1. copper chromium disulfide (CuCrS2) [R3m]: DFT-r2SCAN maximum magnetic moment on an individual atom 2.75 μ_B, saturation magnetic polarisation J_s 0.00 T, energy by which FM order is favored over the best competing order -3.8 meV per magnetic atom; vs experiment: ordered moment 2.37 μB (for Cr, by neutron diffraction)
2. Cu2Ag3F7 [Cmmm]: DFT-r2SCAN maximum magnetic moment on an individual atom 0.72 μ_B, saturation magnetic polarisation J_s 0.00 T, energy by which FM order is favored over the best competing order -85.8 meV per magnetic atom
3. VMgCs2Cl6 [P-3m1]: r²SCAN+rVV10 maximum magnetic moment on an individual atom 2.45 μ_B, saturation magnetic polarisation J_s 0.00 T, energy by which FM order is favored over the best competing order -2 meV per magnetic atom
4. VRb2Br4F2 [I4/mmm]: r²SCAN+U+rVV10 maximum magnetic moment on an individual atom 0.74 μ_B, saturation magnetic polarisation J_s 0.00 T, energy by which FM order is favored over the best competing order -1 meV per magnetic atom
5. CrTmTeO6 [P-31c]: r²SCAN+U (remark: 4f moments left out) maximum magnetic moment on an individual atom 2.42 μ_B, saturation magnetic polarisation J_s 0.00 T, energy by which FM order is favored over the best competing order -6 meV per magnetic atom
6. RaNd2FeO5 [I4/mcm]: r²SCAN+U (remark: 4f moments left out) maximum magnetic moment on an individual atom 3.24 μ_B, saturation magnetic polarisation J_s 0.00 T, energy by which FM order is favored over the best competing order -8 meV per magnetic atom
7. VNi2Se4 [C2/m]: DFT-r2SCAN maximum magnetic moment on an individual atom 1.54 μ_B, saturation magnetic polarisation J_s 0.00 T, magnitude of the spin polarisation of the Fermi-level density of states 0.0 %
8. Co5S4Br2 [Pm]: r²SCAN+rVV10 maximum magnetic moment on an individual atom 2.25 μ_B, saturation magnetic polarisation J_s 0.15 T, magnitude of the spin polarisation of the Fermi-level density of states 32 %
9. NiRb3F5 [P4/mmm]: r²SCAN+U maximum magnetic moment on an individual atom 1.74 μ_B, saturation magnetic polarisation J_s 0.00 T, energy by which FM order is favored over the best competing order -45 meV per magnetic atom
10. AlZnGd [P63mc]: DFT-r2SCAN maximum magnetic moment on an individual atom 7.17 μ_B, saturation magnetic polarisation J_s 0.00 T, magnitude of the spin polarisation of the Fermi-level density of states 0.0 %, energy by which FM order is favored over the best competing order -17 meV per magnetic atom
11. CoNiBa2O5 [I41md]: DFT-r2SCAN maximum magnetic moment on an individual atom 1.84 μ_B, saturation magnetic polarisation J_s 0.00 T, energy by which FM order is favored over the best competing order -1 meV per magnetic atom
12. CsFeO2 [Ima2]: r²SCAN+U maximum magnetic moment on an individual atom 3.67 μ_B, saturation magnetic polarisation J_s 0.00 T, energy by which FM order is favored over the best competing order -348 meV per magnetic atom; vs experiment: CsFeO2 (Pbca): ordered moment 3.9 μB (for Fe, neutron powder diffraction)